{"compound": "Ca12Bi7Ge12SbO48", "space_group": "R-3", "method": "r2SCANh", "calculated energy gap [eV]": 3.5}
{"compound": "MgV2O5", "space_group": "Cmcm, No. 63", "method": "HSE06", "calculated energy gap [eV]": 3.8}
{"compound": "Sr4SeS3", "space_group": "C2/m, No. 12", "method": "r2SCAN+rVV10", "calculated energy gap [eV]": 2.7}
{"compound": "rubidium monouranate", "space_group": "I4/mmm, No. 139", "method": "r2SCAN+rVV10", "calculated energy gap [eV]": 2.1}
{"compound": "La7Ti8MoSb8O48", "space_group": "P312", "method": "r2SCANh", "calculated energy gap [eV]": 2.3}
{"compound": "Sc15RuW16N48", "space_group": "P1, No. 1", "method": "r2SCAN", "calculated energy gap [eV]": 0.6}
{"compound": "HfTi3N4", "space_group": "Cmmm, No. 65", "method": "r2SCAN", "calculated energy gap [eV]": 0.0}
{"compound": "zinc-blende ZnO", "method": "an optimally tuned hybrid with spin-orbit coupling", "calculated energy gap [eV]": 3.0, "measured": "band gap 3.27 eV (zinc blende)"}
{"compound": "In4Se3S2", "space_group": "C2/m, No. 12", "method": "HSE06", "calculated energy gap [eV]": 1.6}
{"compound": "NdGaSi", "space_group": "I41md, No. 109", "method": "r2SCAN+rVV10", "remark": "4f levels left out", "calculated energy gap [eV]": 0.0}
{"compound": "CdZn3S4", "space_group": "P-43m, No. 215", "method": "HSE06", "calculated energy gap [eV]": 2.9, "measured": "Cd0.25Zn0.75S (alloy, P63mc): band gap 3.2 eV (film, optical absorption)"}
{"compound": "V3AlH3", "space_group": "Pm-3n", "method": "r2SCAN", "calculated energy gap [eV]": 0.0}
{"compound": "Ba3TiO5", "space_group": "I4/mcm, No. 140", "method": "r2SCAN", "calculated energy gap [eV]": 3.2}
{"compound": "Y5Ir2In4", "space_group": "Pbam, No. 55", "method": "r2SCAN", "calculated energy gap [eV]": 0.0}
{"compound": "Sb2PSe2", "space_group": "C2/m", "method": "HSE06", "calculated energy gap [eV]": 0.4}
{"compound": "Cu8FeGa7O16", "space_group": "P1, No. 1", "method": "HSEsol", "calculated energy gap [eV]": 1.0}
{"compound": "ilmenite-type zinc tin trioxide", "space_group": "R-3, No. 148", "method": "DD-r2SCANH with spin-orbit coupling", "calculated energy gap [eV]": 4.4, "measured": "band gap 3.7 eV (powder, optical absorption)"}
{"compound": "Mg3BiSb", "space_group": "P3m1, No. 156", "method": "HSE06", "remark": "without spin-orbit coupling", "calculated energy gap [eV]": 0.4}
{"compound": "Ca3Sn2O7", "space_group": "Cmc21, No. 36", "method": "DD-r2SCANH with spin-orbit coupling", "calculated energy gap [eV]": 5.8}
{"compound": "Cu8InGa7O16", "space_group": "C2/m, No. 12", "method": "r2SCANh", "calculated energy gap [eV]": 2.0}
{"compound": "Zn3P2S8", "space_group": "C2", "method": "an optimally tuned hybrid with spin-orbit coupling", "calculated energy gap [eV]": 2.8, "measured": "Zn3P2S8 (cubic): band gap 3.3 eV"}
{"compound": "Ag8BiZn16Ga7S32", "space_group": "I-42m, No. 121", "method": "r2SCANh", "calculated energy gap [eV]": 2.1}
{"compound": "calcium monoaluminate", "space_group": "P21/m, No. 11", "method": "HSE06", "calculated energy gap [eV]": 7.0}
{"compound": "Bi11Sc12TaO48", "space_group": "C2", "method": "r2SCANh", "calculated energy gap [eV]": 2.6}
{"compound": "ilmenite-type TlSbO3", "space_group": "R-3", "method": "HSE06", "calculated energy gap [eV]": 3.3}
{"compound": "KCu7S4", "space_group": "P1, No. 1", "method": "r2SCAN", "calculated energy gap [eV]": 0.7}
{"compound": "Lu12Ta3TcO28", "space_group": "C2, No. 5", "method": "HSE06", "calculated energy gap [eV]": 2.3}
{"compound": "NdAlGe", "space_group": "I41md, No. 109", "method": "r2SCAN", "remark": "4f levels left out", "calculated energy gap [eV]": 0.0}
{"compound": "BaBi2O4", "space_group": "C2/m, No. 12", "method": "HSEsol", "calculated energy gap [eV]": 3.8}
{"compound": "CaZrTeO6", "space_group": "P312, No. 149", "method": "HSE06", "calculated energy gap [eV]": 4.6}
{"compound": "Ga6Si5", "space_group": "R-3c", "method": "HSE06", "calculated energy gap [eV]": 0.7}
{"compound": "CaAgF3", "space_group": "R3c", "method": "HSE06", "calculated energy gap [eV]": 4.3}